S2Te4Ti3 in #156, 4 GPa by HSE06 (remark: doubtful: the average over energy may be far from the value at the Fermi level itself, and can even change the other way) → DOS near E_F (about ±0.2 eV) 0.274 states/eV per atom
AsB2Ga2P3 in #6 by r2SCAN+SOC → cell volume per atom 16.2 Å³/atom
Hg4Zn3Se2Te5 in R3m, +0.8% biaxial strain in the (11-20) plane by r²SCAN → strain energy 0.913 meV atom⁻¹, mean in-plane stress σ_∥ (positive = tensile) 0.610 GPa
AgCuGeHgS4 in #82 by r²SCAN (remark: doubtful: the gap is so narrow that the bands may be inverted) → CBM effective mass 0.07 m_e
Cu2GaInS2Se2 in #42, ε = -2.25% along [010], all other strain components zero by B1WC → calculated VBM–CBM gap 1.10 eV; vs measured: Cu2GaInS2Se2 (alloy, I-42d): band gap 1.56 eV (nanostructure, 295 K, optical absorption)
AcCs2LaOS3 in #6 by r²SCAN → CBM effective mass 0.64 m_e
AlAuLiSc in #216 by PBEsol → hole effective mass (harmonic mean over directions) 0.426 m_e, G_Hill 62.72 GPa, aggregate Young's modulus Y (VRH) 155.5 GPa, elastic stiffness coefficient c11 148.2 GPa, elastic stiffness coefficient c12 75.45 GPa
thallium iodide in #225, in the unit cell of TlAt by r2SCAN+rVV10 → calculated VBM–CBM gap 2.43 eV; vs measured: unstrained TlI (Cmcm): band gap 2.8 eV
NbAgIn2 in P4/mmm by MACE-MPA-0 (machine-learned potential) → elastic stiffness coefficient c44 68.25 GPa, Voigt-Reuss-Hill Poisson ratio ν_VRH 0.311, polycrystalline P-wave velocity 4.125 km/s, polycrystalline shear wave velocity 2.160 km/s, Debye temperature derived from elastic moduli 266.6 K
Cu3Au-type GeMn3, -2% (001) biaxial strain by PBEsol → cell volume per atom 11.5 Å³/atom
Ga5PSb4 in #160, in the unit cell of In5PSb4 by HSE06 → DOS near E_F (about ±0.2 eV) 0.042 states/eV per atom
Ge3Nb4Sn in #6 by r²SCAN → DOS near E_F (about ±0.2 eV) 0.613 states/eV per atom
CdSe2Zn in #26 by r²SCAN → ρ 5.434 g cm⁻³, nearest-neighbor distance averaged over all atoms 2.504 Å, lattice parameter a 4.141 Å, lattice constant b 7.252 Å, cell parameter along the c axis 6.833 Å, mean bond length between the Se site and its 4 nearest neighbours 2.557 Å
GeSiTa2Ti2 in #99, +0.75% [110]/[001] shear strain by r²SCAN → DOS near E_F (about ±0.2 eV) 0.518 states/eV per atom, strain energy 0.219 meV atom⁻¹, τ 0.563 GPa
AlN2Sc in #123, +1.2% (001) biaxial strain by HSE06 → calculated direct gap E_g,dir 1.843 eV
zirconium titanate in #5, +3% (001) biaxial strain by GW (G0W0 from PBE) → calculated VBM–CBM gap 4.57 eV; vs measured: unstrained ZrTiO4 (alloy, Pbcn): band gap 3.65 eV (diffuse reflectance at room temperature)
CSi2 in #119 by r²SCAN → Debye temperature derived from elastic moduli 834.5 K
Al4CuRu in #166 by HSE12 → DOS near E_F (about ±0.2 eV) 0.274 states/eV per atom
AgB2LiSe4 in #82 by r²SCAN → lowest optical phonon frequency at Γ (imaginary shown as negative) 57.77 cm⁻¹
AuCuIn4 in #123, -0.5% (110) biaxial strain by PET-MAD-S 1.6 (machine-learned potential) (remark: without LO-TO splitting) → ω_max(Γ) 155 cm⁻¹
Ta2Mn3Si in R-3m by PBEsol → bulk modulus B_0 253 GPa
Ag2SnSTe2 in Cmc21 by PBEsol → enthalpy of formation -0.11 eV per atom
CuNi2Pb in #139 by LDA → elastic stiffness coefficient c13 162.9 GPa, elastic stiffness coefficient c33 199.2 GPa, elastic stiffness coefficient c44 64.83 GPa, Voigt-Reuss-Hill Poisson ratio ν_VRH 0.387, polycrystalline P-wave velocity 4.323 km/s, polycrystalline shear wave velocity 1.858 km/s
AsGaMg2N4 in #31 by PBEsol → G_Hill 75.90 GPa, aggregate Young's modulus Y (VRH) 194.7 GPa, highest Gamma-point phonon wavenumber of the calculated cell 770.9 cm⁻¹, Voigt-Reuss-Hill Poisson ratio ν_VRH 0.283, polycrystalline P-wave velocity 7.562 km/s, polycrystalline shear wave velocity 4.163 km/s